Computed values

Formula  Symmetry  System  Method  Result  measured
CaLaSi2  Amm2  -  r²SCAN  unit-cell parameter a 3.942 Å; length of lattice vector b 4.554 Å; cell parameter along the c axis 11.01 Å; ρ 3.950 g/cm³; average distance from each atom to its closest neighbor 2.797 Å  -
orthorhombic PtGe₂ (platinum digermanide)  Pnnm, No. 58  -  r²SCAN  unit-cell parameter a 5.763 Å; length of lattice vector b 6.233 Å; cell parameter along the c axis 2.956 Å; ρ 10.64 g/cm³; average distance from each atom to its closest neighbor 2.505 Å; shortest bond length from Ge to its first coordination sphere 2.498 Å  a = 5.779, b = 6.197, c = 2.914 Å (diffraction, on the paper's own axes)
Be4Te3Se  Amm2  -  HSE  unit-cell parameter a 3.912 Å; length of lattice vector b 9.589 Å; cell parameter along the c axis 9.384 Å; ρ 4.697 g/cm³; average distance from each atom to its closest neighbor 2.341 Å; shortest bond length from Be to its first coordination sphere 2.288 Å  -
monoclinic In₄TeSe₂S  Cm, No. 8  -3% (100) biaxial strain  r2SCAN+D3(BJ)  unit-cell parameter a 17.66 Å; length of lattice vector b 3.941 Å; cell parameter along the c axis 6.810 Å; ρ 5.502 g/cm³; average distance from each atom to its closest neighbor 2.602 Å; shortest bond length from Se to its first coordination sphere 2.606 Å  -
trigonal CuAuTe₂  P3m1, No. 156  -  r²SCAN  unit-cell parameter a 4.145 Å; cell parameter along the c axis 7.291 Å; ρ 7.892 g/cm³; average distance from each atom to its closest neighbor 2.563 Å  -
tetragonal RbMg₄Sb₃  P4/mmm, No. 123  pressure: 2 GPa  HSE  unit-cell parameter a 4.626 Å; cell parameter along the c axis 10.89 Å; ρ 3.905 g/cm³; average distance from each atom to its closest neighbor 2.943 Å  -
trigonal Tl₂ZrF₆  P3̄m1, No. 164  pressure: 2.5 GPa  r²SCAN  unit-cell parameter a 6.004 Å; cell parameter along the c axis 4.667 Å; ρ 6.998 g/cm³; average distance from each atom to its closest neighbor 2.175 Å; shortest bond length from F to its first coordination sphere 2.012 Å; maximum first-shell bond length around fluorine 2.012 Å  -
rhombohedral LaFeO3  R-3c  at 2.5 GPa  r²SCAN  unit-cell parameter a 5.583 Å; cell parameter along the c axis 13.36 Å; ρ 6.709 g/cm³; average distance from each atom to its closest neighbor 2.078 Å; shortest bond length from Fe to its first coordination sphere 1.998 Å; maximum first-shell bond length around iron 1.998 Å  LaFeO3 (perovskite, Pnma) at ambient pressure: density 6.631 g/cm³ (from unit-cell volume)